With r2SCAN meta-GGA, we obtain for CuGe2P3 (Cc) (temperature: 300) a κL along the highest-κ direction at 300 K (r2SCAN, BTE) of 40.59 W m-1 K-1, a direction-averaged phonon thermal conductivity of the isotopically pure crystal at 300 K from the Boltzmann transport equation with r2SCAN of 41.48 W m-1 K-1, a proportion of heat-carrying phonon scattering due to four-phonon interactions in an r2SCAN BTE calculation at 300 K of 8.8 %, a κ-weighted median phonon MFP (r2SCAN, BTE, 300 K) of 306.1 nm, a κL along a at 300 K (BTE, r2SCAN) of 40.23 W m-1 K-1 and a component of the lattice thermal conductivity tensor along b at 300 K (DFT-r2SCAN, BTE) of 37.41 W m-1 K-1. In experiments on CuGe2P3 (phase not stated), the thermal conductivity is 3.76 W/(m K) (300 K). Calculations on Rb3Y2ScSe3S3 (Cm) with HSE06 hybrid DFT yield a theoretical band gap of 2.83 eV. With r2SCAN meta-GGA, we obtain for TlBa2PbO6 (thallium barium lead oxide) (C2/m) a net magnetization of 0.00 μB per atom. With G0W0 with spin-orbit coupling, we obtain for Sr2OI2 (Ibam) a theoretical band gap of 5.07 eV. With r2SCAN+rVV10, we obtain for the (100) surface of Cs4Si4Te3Se7 (P213) a γ_surf of 0.20 J/m^2. Calculations on MgNiO2 (magnesium nickel oxide) (R-3m) with r2SCAN+U, with HSE06's ε∞ yield a total (electronic + ionic) dielectric constant of 10.4. With r2SCAN+rVV10, we obtain for Bi(IO3)(SO4) (P21/c) a formation energy from the elements of -1.14 eV atom⁻¹. With r2SCAN meta-GGA, we obtain for Sm2BiTe (samarium bismuth telluride) (R-3m) a room-temperature resistivity of 28.9 μΩ·cm. With r2SCAN meta-GGA, we obtain for Sc2RhIn intermetallic (P4/mmm) a net magnetization of 0.00 μB per atom. With r2SCAN+U, we obtain for GdMoO4 (gadolinium molybdenum oxide) (C2/c) an average volume per atom of 12.6 Å³/atom. With r2SCAN meta-GGA, we obtain for TbScSe2 (terbium scandium selenide) (C2/m) a density of 6.78 g/cm³ and a density of states at the Fermi level of 0.557 per eV per atom. Calculations on In5GaSn intermetallic (Pbcm) with r2SCAN meta-GGA yield a width of the photon-energy interval showing hyperbolic behaviour of 0.00 eV, a C*ab of 0.0, a L* of 95, a CIE a* of 0.00, a color coordinate b* of 0.0 and a minimum plasma energy over polarizations of 5.02 eV. Calculations on BaCu2O4 (barium copper oxide) (C2/m) with r2SCAN+U yield an average volume per atom of 15.7 Å³/atom. With HSE06 hybrid DFT, we obtain for Zn4SiO6 (P3) an average volume per atom of 12.8 Å³/atom. With DFT (PBEsol), we obtain for V2Mo2Fe2Si5 (Ibam) an average volume per atom of 12.4 Å³/atom. With r2SCAN+U, we obtain for Tb2Ni2O7 (terbium nickel oxide) (Fd-3m) (remark: 4f moments left out) a net magnetization of 0.00 μB per atom. Calculations on WMoSe2S2 (P-6m2) (carriers: electrons, per-atom: 0.05) with r2SCAN meta-GGA yield a superconducting critical temperature Tc with 0.05 added electrons per atom in r2SCAN of 7.4 K, a r2SCAN-based critical temperature for superconductivity in anisotropic theory under n-type doping of 0.05 electrons per atom of 7.2 K, a r2SCAN λep at 0.05 e⁻/atom doping of 0.76 and an α²F-weighted log-average phonon energy from r2SCAN with 0.05 excess electrons per atom of 15.7 meV. With r2SCAN meta-GGA, we obtain for the (20-21) surface of PrZn3P3 (praseodymium zinc phosphide) (P63/mmc) (remark: may be polar) a γ_surf of 0.78 J/m^2. Calculations on Sc4ZrP5 (scandium zirconium phosphide) (P63/mmc) with r2SCAN meta-GGA yield a modulus of rigidity of 72 GPa and an elastic modulus (E) of 176 GPa. With r2SCAN+rVV10, we obtain for rhombohedral perovskite HgTiO3 (R3c) a net magnetization of 0.00 μB per atom. With r2SCAN+rVV10, we obtain for Pb3BiTe2 (lead bismuth telluride) (I4/mmm) a width of the photon-energy interval showing hyperbolic behaviour of 0.00 eV, a C*ab of 6, a L* of 85, a CIE a* of 0.00, a color coordinate b* of -6 and a minimum plasma energy over polarizations of 3.01 eV. Calculations on Ca5CuO6 (C2/m) with r2SCAN+U yield a highest magnetic moment on any atom of 0.67 Bohr magnetons, a μ_0M_s of 0.00 T and a lowest energy among non-FM spin configurations, referenced to FM of -1 meV per magnetic atom. With HSE06 hybrid DFT, we obtain for 3R-MoTe2 a theoretical minimum direct band gap of 1.48 eV and a theoretical E_gap with SO coupling of 1.19 eV. In the lab, MoTe2 (P63/mmc) shows a smallest direct gap of 1.06 eV (roughly, as the A exciton's energy, at an unstated temperature, by spectroscopic ellipsometry, on exfoliated multilayer flakes) and a band gap of 0.85 eV (ionic gate spectroscopy). Calculations on Cu3In2GaO6 (copper indium gallium oxide) (P63/mcm) with r2SCAN+U yield a theoretical minimum direct band gap of 1.10 eV and a theoretical E_gap with SO coupling of 1.05 eV. Calculations on Mn3NTe (Pm-3m) (double counting: fixed, bands: r2scan, kelvin: 600) with r2SCAN+DMFT at 600 K with a fixed double counting, paramagnetic, with an assumed rate for phonons yield a DMFT-calculated specific electrical resistance at 600 K of 285 μΩ·cm and a S(600 K) from paramagnetic DMFT of -29 μV/K. With r2SCAN, with a whole hole, we obtain for cristobalite-type BPO4 (I-4) (element: O, hole: whole) a first inflection point of the O K-edge with a full core hole of 536.5 eV, a position of the first O K-edge XANES peak (full core hole) of 538.4 eV, an O K-edge XANES first-peak cross section (full core hole) of 1.763 Mb and an energy of the strongest O K-edge peak (full core hole) of 538.4 eV. With r2SCAN+U, we obtain for FeO (iron oxide) (Ama2) an average volume per atom of 10.1 Å³/atom. Measurements on FeO (R-3m) find a volume of 10.04 Å³/atom (12 K, diffraction). Calculations on Co5Be3GeSi (P4/nmm) with r2SCAN meta-GGA (remark: the magnetic order is undecided) yield a highest magnetic moment on any atom of 0.48 Bohr magnetons, a μ_0M_s of 0.01 T, an abs((N_↑ − N_↓)/(N_↑ + N_↓)) at EF of 6 % and a lowest energy among non-FM spin configurations, referenced to FM of -1 meV per magnetic atom. With DFT (PBEsol), we obtain for Zr2CN (Fd-3m) a modulus of rigidity of 180 GPa and an elastic modulus (E) of 437 GPa. Calculations on the (11-21) surface of NiAs-type FeN (P63/mmc) with r2SCAN meta-GGA (remark: perhaps lowered by a distortion) yield a γ_surf of 1.63 J/m^2. Calculations on UWO6 (R-3) with r2SCANh yield a theoretical minimum direct band gap of 3.07 eV, a density of 7.32 g/cm³ and a formation energy with respect to competing phases of 72 meV per atom. Calculations on antifluorite Ca2Ge with r2SCAN meta-GGA yield a B0 of 38 GPa.